First-principles data

According to r2SCAN+rVV10, TlAgTe (space group P21/m, #11) has a shear modulus μ of 8.9 GPa and a modulus of elasticity in tension of 24.4 GPa.

According to DFT-PBE, HfGa3 (space group I4/mmm, #139) has a shear modulus μ of 62 GPa and a modulus of elasticity in tension of 154 GPa.

According to DFT-r2SCAN, NiPdSi (space group P-62m, #189) has a shear modulus μ of 70 GPa and a modulus of elasticity in tension of 188 GPa.

According to DFT-r2SCAN, Ca3Ga2P4 (space group C2/c) has a shear modulus μ of 37 GPa and a modulus of elasticity in tension of 92 GPa.

At the DFT-r2SCAN level, Gd3AlC (space group Pm-3m, #221) shows a shear modulus μ of 58 GPa and a modulus of elasticity in tension of 139 GPa.

At the DFT-r2SCAN level, ScAuCd (space group P-62m, #189) shows a shear modulus μ of 31 GPa and a modulus of elasticity in tension of 83 GPa.

According to DFT-r2SCAN, Cu2MgTiO4 (space group Pnnm, #58) (no spin) has a shear modulus μ of 57 GPa and a modulus of elasticity in tension of 152 GPa.

According to DFT-r2SCAN, Na2AuAs (space group Cmcm, #63) has a shear modulus μ of 18 GPa and a modulus of elasticity in tension of 45 GPa.

According to DFT-r2SCAN, YSc2TiN4 (space group I4/mmm, #139) has a shear modulus μ of 162 GPa and a modulus of elasticity in tension of 388 GPa.

At the DFT-PBE level, NbNiAl (space group Cmcm, #63) shows a shear modulus μ of 96.6 GPa and a modulus of elasticity in tension of 245 GPa.

At the DFT-r2SCAN level, NiRhBi (space group Pnma, #62) shows a shear modulus μ of 17 GPa and a modulus of elasticity in tension of 50 GPa.

At the DFT-r2SCAN level, ordered W0.5Mo0.5N (space group P63/mmc, #194) (no spin) shows a shear modulus μ of 240 GPa and a modulus of elasticity in tension of 594 GPa.

At the DFT-r2SCAN level, BaZr(BO3)2 (space group R-3) shows a shear modulus μ of 40.9 GPa and a modulus of elasticity in tension of 108 GPa.

At the DFT-r2SCAN level, AlAsO4 (space group I41md, #109) shows a shear modulus μ of 152.4 GPa and a modulus of elasticity in tension of 375 GPa.

According to DFT-PBE, Ce2ScCo6 (space group P-3m1, #164) (no spin) has a shear modulus μ of 40 GPa and a modulus of elasticity in tension of 110 GPa.

As measured, TiO2 (P42/mnm) has a shear modulus of 111.6 GPa (Hill average of measured elastic constants) and a Young's modulus of 290 GPa (rutile). At the DFT-r2SCAN level, rutile TiO2 shows a shear modulus μ of 120 GPa and a modulus of elasticity in tension of 307 GPa.